- Pd8AuGe2 [C2/m], -1.5% biaxial strain in the (001) plane: PBEsol theoretical E_gap 0.00 eV
- ordered YTe0.5S0.5 [R3m, no. 160]: HSE03 bulk modulus K 80 GPa
- C2Cl16Si6 [P-1, no. 2], at a pressure of 1.5 GPa: GW (G0W0 from r²SCAN) theoretical E_gap 7.25 eV
- W2Co2Ni3 [Cmmm]: BEEF-vdW electronic density of states near the Fermi level (within about 0.2 eV) 1.020 states/eV per atom, electron spin polarization in an energy window around E_F -25.41 %, maximum local spin moment 1.603 μB
- YMnC2 [Cmcm], spins up-up-down-down: r2SCAN (remark: doubtful) volume per atom 12.1 Å³ per atom
- LiNbO3-type ZnPbO3 [R3c, no. 161]: PBEsol volumetric mass density 8.719 g/cm^3, average nearest-neighbour interatomic distance 2.047 Å, cell length a 5.433 Å, c 14.33 Å, average nearest-neighbor distance at the 6-coordinate Pb site 2.198 Å [expt.: a = 5.416, c = 14.332 Å (powder, synchrotron X-ray diffraction)]
- BaIrSiO6 [P312, no. 149], [0001]–[11-20] shear strain: +6.75%: r²SCAN+rVV10 electronic density of states near the Fermi level (within about 0.2 eV) 0.188 states/eV per atom, electron spin polarization in an energy window around E_F 63.94 %, maximum local spin moment 1.528 μB
- YFe2C2 [I4/mmm]: r2SCAN electronic density of states near the Fermi level (within about 0.2 eV) 0.487 states/eV per atom, Voigt–Reuss–Hill shear modulus 94.22 GPa, VRH Young's modulus 240.1 GPa, elastic tensor component C11 351.8 GPa, elastic tensor component C12 94.52 GPa, elastic tensor component C13 119.5 GPa
- AgNiCuAl [Pmmm]: PET-OMat-S (machine-learned potential) lowest zone-center optical phonon frequency (negative if imaginary) 103.9 cm-1
- C12H12F12 [P-1, no. 2]: DSH theoretical E_gap 11.11 eV
- Rb2Hg3Ti2S8 [P-1, no. 2]: r2SCAN heat of formation -1.02 eV per atom
- Bi2PTe3 [Cm, no. 8]: rVV10 electronic density of states near the Fermi level (within about 0.4 eV) 0.207 states/eV per atom
- rhombohedral perovskite lanthanum gallate: LDA theoretical direct band gap 3.792 eV [expt.: LaGaO3 (orthorhombic perovskite, Pnma): band gap = 4.4 eV]
- krypton [Fm-3m, no. 225], at a pressure of 2 GPa: BEEF-vdW strong-absorption onset (α = 10 μm⁻¹) 8.256 eV, reflectivity R(λ = 589 nm) 4.218 %, real part of the complex refractive index at 589 nm 1.517, k (589 nm) 0.000, real part of the complex refractive index at 193 nm 1.666, k (193 nm) 0.000 [expt.: Kr (solid, Fm-3m) at ambient pressure: refractive index = 1.367 (at 589 nm, 67 K)]
- NiAg2Cu4 [R3m, no. 160]: r2SCAN net magnetic moment μ 0.06 μB per atom
- Nb2PtPd3 [Pmm2, no. 25], -0.75% biaxial strain parallel to (100): PET-OMAD-S (machine-learned potential) elastic strain energy 1.804 meV atom⁻¹, ⟨σ_∥⟩ (tension positive) -2.502 GPa
- ZnTlGaSe2Te2 [C2, no. 5], cell parameters taken from ZnInGaSe2Te2: PBEsol bulk modulus K 35 GPa
- ordered Mg0.5Cd0.5CoO2 [Cmmm, no. 65]: PBEsol+DMFT maximum dynamically screened moment of a d shell in the paramagnetic state 2.891 μB, instantaneous d-shell moment (maximum over sites) 2.910 μB
- TaSn3S5Te3 [P3m1]: HSE06+D3(BJ) electronic density of states near the Fermi level (within about 0.4 eV) 0.461 states/eV per atom
- Zr3GeO8 [I-42m, no. 121]: PBEsol volume per atom 10.9 Å³ per atom [expt.: volume = 10.91 Å³/atom (diffraction)]
- Pt2Ni3Al5 [C2/m, no. 12], +3% biaxial strain parallel to (001): HSE06 volume per atom 13.4 Å³ per atom
- Be2HgZn2Se5 [R3m, no. 160], +0.75% axial strain in the [11-20] direction: r2SCAN average lateral strain -0.215 %
- VTaMoMn [P42/mmc, no. 131]: OFR2 volume per atom 14.2 Å³ per atom
- MgIn2Se2S2 [C2]: MACE-MPA-0+D3(BJ) (machine-learned potential) volume per atom 26.4 Å³ per atom